Computed values

1. orthorhombic ordered Hf0.5Zr0.5Si [Pmc21, no. 26]: GGA-PBEsol volume 17.0 Å3/atom
2. monoclinic TiAgLiCs2Te4 [P2, no. 3]: PET-MAD-S 1.6 (machine-learned potential) volume 36.4 Å3/atom
3. monoclinic CoPdSb4 [P21/c, no. 14]: GAM volume 22.6 Å3/atom
4. monoclinic ordered Cs0.5Rb0.5BiS2 [C2, no. 5]: PET-MAD-S 1.6 (machine-learned potential) volume 36.2 Å3/atom
5. HfZrPt2Pd4 [P4/mmm]: PET-OMAD-S (machine-learned potential) volume 15.6 Å3/atom
6. orthorhombic InS [Pnnm, no. 58]: GGA-PBEsol volume 23.1 Å3/atom; vs lab value: volume 23.29 Å³/atom (diffraction)
7. tetragonal TaTiGe [I4/mmm, no. 139]: r²SCAN volume 17.1 Å3/atom
8. monoclinic ordered GaGeTe0.25S0.75 [Pm, no. 6]: PET-OMat-S+D3(BJ) (machine-learned potential) volume 23.8 Å3/atom
9. Pd3AuZn4 [P4/mmm]: PET-OMat-S (machine-learned potential) volume 14.9 Å3/atom
10. Sb4Te3 [R-3m]: GGA-PBEsol volume 30.9 Å3/atom
11. tetragonal Pt8Si [I4/mmm, no. 139]: SOGGA volume 14.5 Å3/atom
12. SrSnO3 [R-3c]: r²SCAN volume 13.2 Å3/atom; vs lab value: SrSnO3 (Pnma): volume 13.07 Å³/atom (diffraction)
13. orthorhombic PbSnIn2Au8Sb4 [Cmmm, no. 65]: PET-OMat-S (machine-learned potential) volume 24.2 Å3/atom
14. monoclinic PtMnSe4 [C2/m, no. 12]: r2SCAN+rVV10 (remark: not the ground state) volume 21.2 Å3/atom
15. SrCuAs [P-6m2]: PET-MAD-S 1.6 (machine-learned potential) volume 22.5 Å3/atom
16. Hf2PdCu2 [P4/mbm]: SevenNet-0 (machine-learned potential) volume 16.5 Å3/atom
17. TaAg2Pt2 [Cm]: GGA-PBEsol volume 15.9 Å3/atom
18. Zn5STe4 [Imm2]: GGA-PBEsol volume 26.0 Å3/atom
19. orthorhombic Sr2Sb2O7 [Cmc21, no. 36]: r²SCAN volume 14.0 Å3/atom
20. KCaBr3 [R-3]: r²SCAN volume 36.3 Å3/atom
21. rhombohedral Ni3IrSc2 [R-3m, no. 166]: HSE volume 14.2 Å3/atom
22. trigonal ordered K1.5Na1.5Bi [P3m1, no. 156]: HSE volume 37.7 Å3/atom
23. monoclinic Al2Ga3InTe6 [Cm, no. 8]: HSE06+D3 volume 32.0 Å3/atom
24. orthorhombic MoTi [Pmmn, no. 59]: r²SCAN volume 16.0 Å3/atom
25. PbVAsO6 [P312]: SevenNet-0 (machine-learned potential) volume 13.4 Å3/atom
26. orthorhombic Mo7TaNb [Fmm2, no. 42]: HSE volume 15.9 Å3/atom
27. orthorhombic Ni3MnPd [Imm2, no. 44]: r²SCAN volume 12.2 Å3/atom
28. Hg2SiTe4 [I-42m]: PET-MAD-S 1.6 (machine-learned potential) volume 34.8 Å3/atom
29. orthorhombic ordered Hf2Sb0.25As0.75 [Amm2, no. 38]: GGA-PBEsol volume 19.4 Å3/atom
30. orthorhombic NbZr2Hf2N5 [Imm2, no. 44]: GGA-PBEsol volume 11.4 Å3/atom
31. orthorhombic ordered Mg0.5Hg0.5S [Pmn21, no. 31]: WC volume 23.7 Å3/atom
32. La3Cu4AlIn3 [R3m]: PET-OMat-S (machine-learned potential) volume 22.7 Å3/atom